First-principles data

crystal  space group  system  functional  remark  result  experiment
VInO4-III  -  -  r2SCAN, at 300 K with vibrations  -  mean atomic volume at T = 300 K (r²SCAN, lattice vibrations included) 13.67 Å3/atom  volume = 13.53 Å³/atom (diffraction)
dysprosium iridium silicide DyIr2Si2  I4/mmm  -  r2SCAN  -  atomic volume 16.3 Å3/atom  -
LaZnC  C2/m  -  PBEsol  -  magnetic moment per atom 0.00 μ_B/atom  -
Bi2TeS2  Pnma  -  r2SCAN+rVV10  -  D_calc 6.77 g/cm^3; energy relative to competing phases 55 meV/atom; crystal binding energy relative to isolated atoms 3.09 eV/atom  -
Ti24Hf12C35S  Pmmm  non-spin-polarized  r2SCAN  -  D_calc 7.76 g/cm^3; crystal binding energy relative to isolated atoms 7.35 eV/atom; DOS(EF) 0.145 per eV per atom  -
zirconium nitride Zr8N5  P-4m2  -  r2SCAN+rVV10  -  atomic volume 14.9 Å3/atom  -
LiMgCuAl intermetallic  F-43m  (100) slab  r2SCAN  -  workfunction 3.53 eV  -
titanium niobium carbide Ti5NbC3  C2/m  -  r2SCAN  -  bulk modulus K 146 GPa  -
magnesium silicide MgSi  P21/m  -  r2SCAN  -  resistivity–mean free path product 31.1 10⁻¹⁶ Ω m²; ρ × λ (best axis) 23.2 10⁻¹⁶ Ω m²; resistivity–mean free path product along the least favorable axis 60.5 10⁻¹⁶ Ω m²; degree of current spin polarization (negative when minority-spin dominated) 0.00 %  -
calcium hafnium oxide Ca2HfO4  Pbam  -  r2SCAN+rVV10  -  vertical energy gap from the conduction band edge to the next band up 0.52 eV; minimum energy spacing between the highest and second-highest valence bands near the band edge 0.02 eV; hole effective mass in the lightest direction 1.95 m_0; effective hole mass mh* along the direction of largest mass 5.06 m_0; absolute VBM offset between spin channels 0.00 eV; splitting between the top two valence bands at the VBM 0.21 eV  -
Sn3GeO5  P21  -  HSE06  -  theoretical Eg^dir 2.64 eV; theoretical band gap with SOC 2.30 eV  -
CuGe2As3  Cc  -  r2SCAN  -  D_calc 5.46 g/cm^3; energy relative to competing phases -12 meV/atom; crystal binding energy relative to isolated atoms 3.44 eV/atom  -
La3SbI3(100) surface  I4132  -  r2SCAN  -  H2 adsorption energy ΔE_ads in the molecular state from r2SCAN -0.20 eV  -
Zr3In  Pm-3m  -  r2SCAN  -  elongation of the equilibrium morphology 1; Wulff shape flatness 1; Wulff area fraction of the main facet family 36 %; weighted surface energy γ̄ (Wulff shape) 1.738 J/m2; formation energy of a 5 nm nanoparticle 0.003 eV/atom; ECS sphericity 0.96  -
Sn3TeS2  P-3m1  -  vdW-DF3-opt2  -  magnetic moment per atom 0.00 μ_B/atom  -
Ag24Sb7NS32  Cm  -  r2SCAN  -  magnetic moment per atom 0.00 μ_B/atom  -
Ca2O2F2  C2/m  temperature: 300  PET-OMAD, anharmonic (SCPH), on a structure that the potential relaxed and DFT didn't  -  static ω_min in the supercell (SCPH, ML potential, T = 300 K) 88 cm^-1; static-limit frequency of the lowest-lying mode that doubles the unit cell, from SCPH at 300 K with a machine-learned force field 90 cm^-1; anharmonicity measure σ including zero-point motion at 300 K from SCPH with a machine-learned potential 0.28; F_vib(300 K, SCPH, MLIP) 24.8 meV/atom; minimum T with no imaginary phonon modes (SCPH + MLIP) 0.0 K; anharmonicity score at 300 K for classical nuclei from SCPH with an ML potential 0.27  -
nickel rhodium silicide Ni3RhSi4  Pm  (11-1) slab, non-spin-polarized  r2SCAN  -  γ_surf 1.83 J/m2  -
anticotunnite Mg2Si  -  -  r2SCAN  -  atomic volume 19.5 Å3/atom  Mg2Si (Fm-3m): volume = 21.22 Å³/atom (diffraction)
Ni2MnGa  Fm-3m  -  r2SCAN  -  mean energy for a set of vacant lattice sites 0.66 eV  -
calcium indium iodide CaInI3  Cmcm  -  r2SCAN  -  E_f -1.32 eV/atom  -
TiO2-II  Pbcn  -  r2SCAN  -  D_calc 4.33 g/cm^3; energy relative to competing phases 8 meV/atom; crystal binding energy relative to isolated atoms 6.76 eV/atom  density = 4.37 g/cm³ (srilankite); TiO2 (phase not stated): cohesive energy = 6.62 eV per atom
PrTeI  Pmmn  silicon interstitial (Si_{i})  r2SCAN+rVV10, against HSE06's band edges  4f levels left out  EC − ED 0.51 eV; energy separation between the deepest defect level and the nearest band edge 0.51 eV  -
ordered Sc0.25Al0.75N  Amm2  -  r2SCANh  -  atomic volume 11.3 Å3/atom  -
MgCu4In intermetallic  F-43m  (211) slab  PBEsol  -  γ_surf 1.48 J/m2  -
NbPtGe  Pnma  neutral Nb vacancy, Nb-rich  r2SCAN  -  energy of formation 0.96 eV  -
jacobsite (Fe2MnO4)  -  -  HSE06 (on a learned potential's structures, which DFT didn't relax again where its forces were small, with any size correction from that potential's own relaxations, and in HSE06's lattice)  -  Em (Cu_i, lowest-barrier path, HSE06) 0.133 eV  -
Hf2V3Co  R-3m  -  r2SCAN  64% if the elements aren't told apart  Wulff area fraction of the main facet family 31.8 %  -
Y3MgAl2 intermetallic  P-3m1  -  r2SCAN  -  D_calc 3.90 g/cm^3; energy relative to competing phases 9 meV/atom; crystal binding energy relative to isolated atoms 3.91 eV/atom; DOS(EF) 0.49 per eV per atom  -
Sr2Ag6In intermetallic  P-3m1  compare: mixture  LDA  -  volume in the local-density approximation 21.32 Å3/atom; LDA formation energy -0.233 eV/atom  -
Zr5Pb3Sn intermetallic  P63/mcm  (11-20) slab  r2SCAN  -  γ_surf 1.39 J/m2  -
lithium zirconium nitride LiZr3N4  I4/mmm  -  r2SCAN  -  magnetic moment per atom 0.00 μ_B/atom  -